DFT results

compound; space group; functional; result; experimental value
La2NBi; P4/nmm; DFT-r2SCAN; "cell parameter a 4.833 Å; lattice parameter c 9.559 Å; density ρ 7.449 g/cm^3; ⟨d_NN⟩ 2.630 Å; minimum nearest-neighbour distance 2.268 Å"; a = 4.806, c = 9.483 Å
Sb2Sc3Te; P6_3/mmc, No. 194; DFT-r2SCAN; "cell parameter a 4.169 Å; lattice parameter c 20.35 Å"; -